HSE06 predicts that alpha-diplatinum silicide (-2% [001] uniaxial strain) (remark: without LO-TO splitting) has a highest Γ-point phonon frequency of 336 cm-1.
PBEsol predicts that Hf4O2AsTe (P-6m2) has a bulk modulus of 148 GPa.
PBEsol predicts that SrPt3Al2 (P6/mmm) has a ρ(300 K) of 10.3 μΩ-cm.
r2SCAN predicts that Mg4IrCuIn2 (P-6m2) has a V/N of 19.3 Å^3/atom.
PET-OMAD-S (machine-learned potential) predicts that CsCuS (P63/mmc) has a V/N of 24.2 Å^3/atom.
PBEsol predicts that Au2CuAl (P4/mmm) (remark: without LO-TO splitting) has a highest Γ-point phonon frequency of 225 cm-1.
MACE-MPA-0 (machine-learned potential) predicts that CsKOsO4 (cesium potassium osmium oxide) (I-4, tetragonal) has a ΔEf of -1.53 eV per atom.
HSE06+D3(BJ) predicts that InGa3Te4I4 (P1, triclinic) has a V/N of 34.0 Å^3/atom.
PET-MAD-S 1.6 (machine-learned potential) predicts that HfPd2Si (hafnium palladium silicide) (P63/mmc, hexagonal) has a bulk modulus of 174 GPa.
PBEsol gives YSc2InN4 (yttrium scandium indium nitride) (I-4m2, tetragonal) (-0.8% isotropic strain within the (001) plane) a calculated lowest direct bandgap of 0.665 eV.
PBEsol predicts that C49 titanium disilicide (Cmcm, orthorhombic) (+1.5% [001] uniaxial strain) (remark: without LO-TO splitting) has a highest Γ-point phonon frequency of 455 cm-1.
M06-SX gives ordered In0.5Ga0.5As (P3m1, trigonal) (using the InGaSb2 cell parameters) a calculated energy band gap of 0.00 eV. Measurements on unstrained In0.5Ga0.5As (alloy, F-43m) find a band gap of 0.75 eV.
HSE06 predicts that GaAsSSe3 (P1, triclinic) has a calculated lowest direct bandgap of 2.377 eV.
HSE06 predicts that CrB4 (chromium tetraboride) (Immm, orthorhombic) has a density of electronic states g(E) within roughly 0.2 eV on either side of the Fermi level of 0.066 states/eV per atom.
PET-OMat-S (machine-learned potential) predicts that Al4C2SSe (I-4, tetragonal) has a V/N of 16.1 Å^3/atom.
PBEsol gives MgPt4AgSb (magnesium platinum silver antimonide) (P4/mmm, tetragonal) a V/N of 17.0 Å^3/atom.
HSE06 gives Rb2SnH6 (rubidium tin hydride) (P-3m1, trigonal) a calculated lowest direct bandgap of 2.292 eV, a hole conductivity effective mass (directional harmonic mean) of 0.899 m₀, a Hill shear modulus of 9.97 GPa, a Young's modulus (Voigt–Reuss–Hill average) of 24.54 GPa, an elastic tensor component C11 of 37.77 GPa and an elastic tensor component C12 of 10.08 GPa.
BEEF-vdW predicts that intermetallic SrCaAu2Al2 (P-3m1, trigonal) has a density of electronic states g(E) within roughly 0.2 eV on either side of the Fermi level of 0.630 states/eV per atom.
SevenNet-l3i5 (machine-learned potential) predicts that HfV2SiC4 (P3m1) (remark: doubtful: it relaxed to a cell whose proportions differ from the given one's by over 8%) has a bulk modulus of 188 GPa.
PBEsol predicts that intermetallic MgLa2Y (P4/mmm, tetragonal) has an a of 5.739 angstrom, a length of lattice vector c of 3.804 angstrom, a density ρ of 5.183 g cm⁻³ and a mean nearest-neighbour distance of 3.442 angstrom.
mTASK gives Na2HgSiS2Se2 (Fmm2, orthorhombic) a conduction-band effective mass of 0.29 m₀.
HSE06 predicts that AgInSe2 (AISe) (R-3m, rhombohedral) (+0.75% isotropic strain within the (11-20) plane) has a V/N of 22.9 Å^3/atom. As measured, unstrained AgInSe2 (I-42d) has a volume of 27.00 Å³/atom (diffraction).
r²SCAN+D3(BJ) gives Ag2Ga2STe3 (P3m1) (remark: without LO-TO splitting) a highest Γ-point phonon frequency of 287 cm-1.
MS1 gives Ba4GeS5 (I4) (remark: doubtful: the cell isn't fully relaxed) a V/N of 31.5 Å^3/atom.
HSE06 predicts that ordered Sn1.5Si1.5Pb (Amm2, orthorhombic) has a density of electronic states g(E) within roughly 0.2 eV on either side of the Fermi level of 0.060 states/eV per atom.
r²SCANh gives SrCaSc4O8 (strontium calcium scandium oxide) (F-43m, cubic) (+0.75% isotropic strain within the (110) plane) a calculated energy band gap of 5.10 eV.
PBEsol gives HfSn3Zr4O2 (hafnium tin zirconium oxide) (Fmmm, orthorhombic) a V/N of 19.0 Å^3/atom.
r2SCAN predicts that Ga4SiGeTe2 (I-4, tetragonal) (remark: doubtful) has an ε∞ (isotropic average) of 12.96 and a long-wavelength refractive index n∞ averaged over polarisation directions of 3.599.
r²SCAN+rVV10 gives intermetallic Hf4CoAg (P4/mmm, tetragonal) a ΔEf of -0.18 eV per atom.
HISS+SOC gives BaCO3 (barium carbonate) (C2/m, monoclinic) a V/N of 15.6 Å^3/atom. In experiments on BaCO3 (Pnma), the volume is 15.23 Å³/atom (298 K, diffraction).
PBEsol gives Tl2CdZnF6 (thallium cadmium zinc fluoride) (P4/mmm, tetragonal) (-1.2% isotropic strain within the (001) plane) a V/N of 15.3 Å^3/atom.
WC predicts that intermetallic VW3 (P4/mmm, tetragonal) has a V/N of 15.1 Å^3/atom.